| compound | space group | case | observed | theory | remark | result |
|---|---|---|---|---|---|---|
| ordered Ge0.5Si0.5O2 | Cmmm | constrained to the SnSiO4 lattice | - | DFT (PBEsol) | doubtful | ⟨ε_∞⟩ 4.658 |
| Hf4CoCu | C2/m | - | - | MACE-MPA-0 (machine-learned potential) | - | lowest optical-branch frequency at the BZ center (negative for an imaginary mode) -40.16 cm⁻¹ |
| ordered TiS0.25Te1.75 | P3m1 | constrained to the Mo4STe7 lattice | - | rev-vdW-DF2 | - | average nearest-neighbor distance ⟨d_NN⟩ 2.698 Å; mean distance between the titanium site and the 6 closest atoms 2.716 Å |
| CuZn5O6 | P3m1 | - | - | MACE-MPA-0 (machine-learned potential) | - | lowest optical-branch frequency at the BZ center (negative for an imaginary mode) 41.51 cm⁻¹ |
| SnSe2 (stannic selenide) | - | nanosheet | - | DFT-LDA | without LO-TO splitting | highest optical phonon frequency at Γ 263 cm⁻¹ |
| PtNiSi2 | Pmn2_1 | uniaxially strained by +1% along [100] | - | DFT (PBEsol) | - | cell volume per atom 13.5 A^3/atom |
| TaMoSe3Te | P3m1 | uniaxially strained by -0.5% along [1-100] | - | DFT-LDA | - | density of electronic states g(E) within roughly 0.2 eV on either side of the Fermi level 0.595 states/eV per atom |
| ordered Hg0.75Zn0.25Te | Cmmm | - | - | r2SCAN meta-GGA | - | ΔH_f -0.09 eV per atom |
| SiO2 (silicon(IV) oxide) | Cc | uniaxially strained by -1.2% along [010] | SiO2 (amorphous): electron mass = 0.5 m_e (film, tunnelling effective mass, thermally grown thin oxide, Fowler-Nordheim tunnelling) | r2SCAN meta-GGA | - | electron band mass 0.55 m₀ |
| ordered InP0.5As0.25Sb0.25 | P-4m2 | biaxial ε_∥ = -1.5%, (001) plane | - | DFT (PBEsol) | - | strain-induced change in total energy 3.164 meV/atom; avg. in-plane stress (+ = tension) -1.204 GPa |
| Mg3Cd2ZnSe6 | P1 | Cm site ordering, fraction of unlike pairs = 50% | - | DFT-LDA | doubtful: it includes the strain energy of another functional's geometry | configurational energy relative to the ordered Cm structure containing 40% unlike pairs -1.764 meV/atom |
| argutite (germanium(IV) oxide) | - | biaxial ε_∥ = +1%, (001) plane | - | DFT (PBE) | - | electron band mass 0.23 m₀ |
| Sb2S3 | - | sheet, -1.6% uniaxial strain along a shortest lattice vector | - | BLYP | - | ionization potential (IP) 5.65 eV |
| ordered MgCl1.5Br0.5 | P3m1 | - | - | PBE+D3(BJ) | - | c13 6.72 GPa; c33 21.97 GPa; c44 4.96 GPa |
| Sc2O3 (scandium sesquioxide) | R-3c | - | Sc2O3 (Ia-3): highest zone-centre phonon = 669 cm⁻¹ (powder, Raman) | DFT (PBE) | without LO-TO splitting | highest optical phonon frequency at Γ 623 cm⁻¹ |
| InAg7O4 | R-3m | - | - | DFT (PBE) | - | reciprocal of the direction-averaged inverse hole effective mass 0.343 m₀ |
| CuAl2 | Fm-3m | on the lattice of PtAl2 | - | DFT (PBEsol) | - | average nearest-neighbor distance ⟨d_NN⟩ 2.553 Å; mean distance between the copper site and the 8 closest atoms 2.553 Å |
| Sc4AsN3 | Cm | - | - | r2SCAN meta-GGA | - | computed direct band gap 1.753 eV |
| Sn2CGe | R3m | - | - | PET-MAD-S 1.6 (machine-learned potential) | - | Hill-averaged shear modulus G_H 35.83 GPa; Young's modulus E in the Hill approximation 91.98 GPa; c11 115.5 GPa; c12 39.86 GPa; c13 43.29 GPa; c33 161.9 GPa |
| CoPdGe2 | Pmn2_1 | uniaxially strained by -1.5% along [100] | - | PET-MAD-S 1.6 (machine-learned potential) | - | strain-induced change in total energy 0.499 meV/atom; longitudinal stress in uniaxial tension (+) or compression (−) -0.936 GPa |
| HfNbO4 | P-4m2 | uniaxially strained by +2.4% along [001] | - | DFT (PBEsol) | - | unit cell dimension a 3.533 Å; lattice constant c 5.159 Å; theoretical density 8.649 g/cm3; average nearest-neighbor distance ⟨d_NN⟩ 2.037 Å; minimum distance from O to its nearest neighbors 2.027 Å; longest O–X distance (X = first-shell neighbor) 2.620 Å |
| Ni4GeSi3 | R3 | +3% biaxial strain in the (0001) plane, other dimensions held | - | DFT (PBEsol) | - | avg. in-plane stress (+ = tension) 10.43 GPa |
| gupeiite (triiron silicide) | - | at 5 gigapascals | Fe3Si (Fm-3m) at ambient pressure: band gap = 0 eV (metallic, no gap) | DFT (PBE) | - | computed E_g 0.00 eV |
| InNiPdSn | P3m1 | - | - | DFT (PBE) | - | ΔH_f -0.02 eV per atom |